DFT results

Task: estimate the PBE result for cubic CsRbCd₂F₆ (Fm3̄m) (+2% uniaxial strain along [111]).
Answer: lattice constant a 9.086 Å, density 4.937 g/cm³, mean distance to the nearest neighbour 2.454 Å, shortest distance from F to its first shell of neighbours 2.271 Å, longest distance from F to its first shell of neighbours 2.272 Å and mean transverse strain -0.680 %

In the lab, unstrained MnSnO3 (R-3) shows a = 5.359, c = 14.505 Å (diffraction).
Task: estimate the PBE result for ilmenite-type manganese metastannate (-3% biaxial strain in the (0001) plane).
Answer: lattice constant a 5.256 Å, lattice constant c 15.11 Å, density 6.109 g/cm³, mean distance to the nearest neighbour 2.060 Å, shortest distance from Sn to its first shell of neighbours 2.051 Å and longest distance from Sn to its first shell of neighbours 2.143 Å

Q: What does PBEsol give for monoclinic HfTa₅C₆ (C2/m) (remark: doubtful: it includes the strain energy of another functional's geometry)?
A: The formation energy is -0.74 eV per atom.

Q: What does MACE-MPA-0 (machine-learned potential) give for rhombohedral Pt₃Pd₂Ni₂ (R3m) (remark: without LO-TO splitting)?
A: The highest zone-center phonon frequency is 243 cm⁻¹.

Q: What does WC give for TaNbCN (P4/mmm) (+2.4% biaxial strain in the (100) plane)?
A: The density of states within about 0.2 eV of the Fermi level is 0.407 states/eV per atom and the mean Fermi velocity is 8.218 10⁵ m/s.

Q: What does AM05 give for Co6HfZr2Si6 (C2/m) (-0.8% biaxial strain in the (001) plane)?
A: The density of states within about 0.4 eV of the Fermi level is 0.571 states/eV per atom.

Q: What does PBE give for monoclinic Fe₃CoB₄ (Pm) (+3% uniaxial strain along [010], other dimensions held)?
A: The mean distance to the nearest neighbour is 1.976 Å, the shortest distance from Co to its first shell of neighbours is 2.101 Å and the longest distance from Co to its first shell of neighbours is 2.162 Å.

Q: What does PET-OMat-S+D3(BJ) (machine-learned potential) give for rhombohedral Mg₆ZnS₇ (R3̄m) (+2% uniaxial strain along [0001], other dimensions held)?
A: The energy relative to the unstrained cell is 3.152 meV/atom and the uniaxial stress, positive in tension is 2.984 GPa.